First-principles data

Compound, Space group, Case, Theory, Result, observed
rock-salt LaS, Fm-3m, -, r²SCAN, bulk modulus 85 GPa, "bulk modulus 89 GPa (powder, synchrotron X-ray diffraction in a diamond anvil cell)"
zinc-blende GaSb, F-43m, +2% uniaxial strain along [001], GGA-PBEsol, shear modulus (Hill average) 30.51 GPa; Young's modulus (Hill average) 75.94 GPa; energy relative to the unstrained cell 1.852 meV/atom; Poisson's ratio (Hill average) 0.245; longitudinal speed of sound in a polycrystal 4.038 km/s; transverse speed of sound in a polycrystal 2.348 km/s, "unstrained GaSb (F-43m): shear modulus 34.2 GPa (isotropic average of measured elastic constants), Young's modulus 85 GPa (polycrystal, 298 K), Poisson's ratio 0.248 (isotropic average of measured elastic constants), longitudinal speed of sound 4.3 km/s, transverse speed of sound 2.52 km/s"